First-principles data

Formula  Space group  Case  Functional  Result  observed
LiAcTe2 (lithium actinium telluride)  No. 166  -  r²SCAN+rVV10  calculated band gap 1.57 eV  -
ScGa3O6 (scandium gallium oxide)  No. 146  -  r2SCAN  formation energy per atom -2.48 eV/atom  -
scheelite CeGeO4  -  -  r²SCAN+U  density ρ 6.35 g cm⁻³; formation energy ΔEcp relative to the most competing phases 22 meV per atom  -
silver homoepitaxy on the (100) surface with +2% lattice strain, a growth temperature of 290 K and a growth rate of 0.5 ML/s  -  -  PBE barriers and bonds in kinetic Monte Carlo  log₁₀ of the island number density in cm⁻² 12.84; share of the seed surface remaining bare after 1 ML of growth 5.74 %  -
InOF  No. 70  -  r2SCAN  cell volume per atom 13.2 A^3/atom  volume = 12.48 Å³/atom (diffraction)
10^19.2 cm⁻³ Be-doped BAs from growth at 900 °C and anion share 0.5  -  -  HSE (25% exact exchange, 33% in cubic BN)  acceptor energy level 0.0488 eV  -
C15 LaRh2  -  (331)-oriented surface  r2SCAN  surface energy γ 1.60 J/m^2  -
Sr4MgRe2O12  R-3  -  r2SCAN  formation energy per atom -2.63 eV/atom  -
KLuO2 (potassium lutetium oxide)  No. 166  -  DD-r²SCANH with spin-orbit coupling  DD-r2SCANH minimum direct gap minus fundamental gap 0.00 eV  -
GaAs, doped with 10^18 cm⁻³ Be, grown at 1000 °C with anion share 0 and 10^−3.5 bar of hydrogen, annealed at 350 °C  -  -  VASP (PBEsol with hybrid band edges)  log₁₀ of the free-hole density nh in cm⁻³ 17.97; acceptor energy level 0.0202 eV; log10 of the compensating charge density in cm⁻³ 14.46; supersaturation expressed as a chemical potential difference -0.843 eV  -
SnTaSe2 (tin tantalum selenide)  No. 187  -  r2SCAN  density ρ 8.04 g cm⁻³; formation energy ΔEcp relative to the most competing phases 22 meV per atom; E_coh per atom 4.75 eV/atom; N(EF) 0.31 per eV per atom  -
ReB2-type WB2  No. 194  -  r2SCAN  cell volume per atom 9.5 A^3/atom  WB2 (P6/mmm): volume = 8.03 Å³/atom (diffraction)